Calculated properties

Y4InSe3 (I4/mmm) | PBEsol | energy of formation -1.52 eV per atom
TaV3Mo2Os2 (Pn-3m) | OFR2 (remark: doubtful: it includes the strain energy of another functional's geometry) | energy of formation -0.32 eV per atom
K2NiF4-type Ca2SiO4 (I4/mmm), vanadium incorporated on the silicon sublattice, 1 out of 9 | TASK | net spin moment of the cell 1 μB | largest spin moment on one atom 1.021 μB
Sr3GaSb3 (P21/c), cadmium incorporated on the gallium sublattice (site 1 of 2), 1 out of 8 | r2SCAN (remark: doubtful) | substitution energy 0.33 eV
Ni4AuZn3 (Pmma), neutral nickel-on-zinc antisite defect (site 3 of 3), 32-site supercell | r2SCAN | density of states within about 0.4 eV of the Fermi level 0.732 states/eV per atom
monoclinic wolframite ScNbO4, rhenium incorporated on the niobium sublattice, 1 out of 4 | HSE06 | theoretical widest gap near the Fermi level 2.057 eV | theoretical gap between filled and empty levels 1.741 eV | net spin moment of the cell 2 μB | largest spin moment on one atom 1.056 μB [experimental value: undoped ScNbO4 (monoclinic wolframite-type, P2/c): band gap = 4.8 eV (powder, UV-vis diffuse reflectance)]
SrLaCo (Cmcm) | HSE06 | density of states within about 0.2 eV of the Fermi level 0.501 states/eV per atom
TaSnS4 (P21/m), vanadium incorporated on the tantalum sublattice, 1 out of 4 | HISS | net spin moment of the cell 2 μB | largest spin moment on one atom 2.295 μB